First-principles data

In the lab, Cr2FeO4 (Fd-3m) shows a = 8.377 Å (spinel).
Task: estimate the vdW-DF-cx result for spinel Cr2FeO4.
Answer: lattice constant a 8.289 Å

In experiments on CrF3 (R-3c), a = 4.986, c = 13.214 Å (time-of-flight neutron powder diffraction).
Task: estimate the SCAN result for CrF3 (space group R-3c).
Answer: lattice constant a 4.916 Å and lattice constant c 13.234 Å

When Fe12BaO19 (P63/mmc) is measured, a = 5.9, c = 23.2 Å (magnetoplumbite, M, 298 K).
Task: estimate the revPBE result for M-type hexaferrite Fe12BaO19.
Answer: lattice constant a 5.929 Å and lattice constant c 23.522 Å

In experiments on Cr5Ge3 (I4/mcm), a = 9.41, c = 4.78 Å (tetragonal).
Task: estimate the PBEsol result for Cr5Ge3 (space group No. 140).
Answer: lattice constant a 9.199 Å and lattice constant c 4.645 Å

Task: estimate the r²SCAN+D4 result for Pr3Ga3Ge2O10S3 (space group P-62c).
Answer: lattice constant a 10.068 Å and lattice constant c 7.394 Å

Q: What does optB86b-vdW give for PdK2Se10 (space group No. 55)?
A: The lattice constant a is 8.254 Å, the lattice constant b is 16.359 Å and the lattice constant c is 11.003 Å.

As measured, YbCl2 (Pbca) has a = 6.7, b = 13.18, c = 6.96 Å (diffraction, on the paper's own axes).
Task: estimate the r²SCAN0 result for YbCl2 (space group Pbca).
Answer: lattice constant a 6.698 Å, lattice constant b 13.138 Å and lattice constant c 6.944 Å

Experiment gives Bi7O5F11 (C2) a = 13.524, b = 5.529, c = 9.189 Å (293 K, powder X-ray diffraction, on the paper's own axes).
Q: What does r²SCAN0 give for Bi7O5F11 (space group No. 5) (remark: it relaxed far from the starting structure)?
A: The lattice constant a is 13.541 Å, the lattice constant b is 5.510 Å, the lattice constant c is 9.118 Å and the cell angle β is 95.89 degrees.